Simulation summary

formula; space group; case; lab value; method; remark; highest zone-center phonon [cm-1]
BiO6Pb2Sc; Imm2, No. 44; -; -; MACE-MPA-0+D3(BJ) (machine-learned potential); without LO-TO splitting; 715
Ag2P; P6/mmm, No. 191; -; -; MACE-MPA-0 (machine-learned potential); without LO-TO splitting; 160
α-lithium metaaluminate; R-3m, No. 166; +2.4% [1-100] uniaxial strain, lateral dimensions fixed; -; GGA-PBE; without LO-TO splitting; 689
rock-salt ZrN; Fm-3m; +4.5% biaxial strain in the (110) plane; -; RPBE; without LO-TO splitting; 441
LaPd2Ge2; I4/mmm; -; -; PET-MAD-S 1.6 (machine-learned potential); without LO-TO splitting; 208
orthorhombic barium titanium oxide; -; uniaxial strain ε = +4.5% along [100]; unstrained BaTiO3 (Amm2): highest zone-centre phonon = 532 cm⁻¹ (Raman scattering); GGA-PBE; without LO-TO splitting; 517
ordered PbS0.5Se0.5; R-3m, No. 166; ε_biax = +1% in the (0001) plane; -; GGA-PBE; without LO-TO splitting; 181
AlCoNbRu; P4mm, No. 99; -; -; GGA-PBE; without LO-TO splitting; 370
IPPbSr; Pmm2, No. 25; -; -; GGA-PBE; without LO-TO splitting; 259
N8Nb7Ti; Cmmm, No. 65; -; -; PET-OMAD-S (machine-learned potential); without LO-TO splitting; 639
Cs2TaNbO6; Pmm2; -; -; GGA-PBEsol; without LO-TO splitting; 866
AsCl2Mg4N; I-4m2, No. 119; -; -; PET-OMAD-S (machine-learned potential); without LO-TO splitting; 630
AsCaCdI; Pmm2, No. 25; -; -; MACE-MPA-0 (machine-learned potential); without LO-TO splitting; 249
CrMoN2; P4/mmm, No. 123; -; -; MACE-MPA-0 (machine-learned potential); without LO-TO splitting; 349
GeSSe; P-3m1, No. 164; -; -; DFT-LDA; without LO-TO splitting; 381
nickel dichloride (NiCl2); -; 2D slab; -; PET-OMat-S (machine-learned potential); without LO-TO splitting; 262
GeO6Si2; C2, No. 5; -; -; r²SCAN; without LO-TO splitting; 1121
Cu3Ga; Pm-3m, No. 221; in the Ni3Ga lattice; -; r²SCAN; without LO-TO splitting; 285
BiNbO6Pb2; Pmm2, No. 25; -; -; SevenNet-l3i5 (machine-learned potential); without LO-TO splitting; 826
Na4TiSiF12; R-3m; -; -; MACE-MPA-0 (machine-learned potential); without LO-TO splitting; 760
Mg2O3Zn; P-3m1, No. 164; uniaxial strain ε = -0.5% along [0001]; -; PBEsol+D3(BJ); without LO-TO splitting; 629
InGa2P3; I-4m2; -; -; r²SCAN; without LO-TO splitting; 364
2H-copper scandium oxide; -; -; -; GGA-PBEsol; without LO-TO splitting; 734
Bi2GeTe4; -; 2D slab, biaxial in-plane strain ε = -1.6%; -; GGA-PBEsol; without LO-TO splitting; 187
Ba2AlTaO6; P4/mmm; +2% biaxial strain in the (001) plane; -; GGA-PBEsol; without LO-TO splitting; 728
HfMoN2; P-6m2, No. 187; pressure: 9 GPa; -; MACE-MPA-0 (machine-learned potential); without LO-TO splitting; 470
1T-stannic selenide; P-3m1, No. 164; uniaxial strain ε = +1.5% along [11-20]; -; revPBE+D3(BJ); without LO-TO splitting; 238
AgCd2Zn; Fm-3m, No. 225; -; -; PET-OMAD-S (machine-learned potential); without LO-TO splitting; 136
AgIn; P4/mmm; -0.5% biaxial strain in the (100) plane; -; GGA-PBEsol; without LO-TO splitting; 127
ISbSn2; P-6m2, No. 187; -; -; GGA-PBEsol; without LO-TO splitting; 141
O5SnW; Pmc21, No. 26; uniaxial strain ε = -1% along [001]; -; GGA-PBEsol; without LO-TO splitting; 1018
ordered Na0.5Li0.5Cl; P4/mmm, No. 123; (001) in-plane biaxial strain of -4.5%, no out-of-plane cell relaxation; -; GGA-PBE; without LO-TO splitting; 282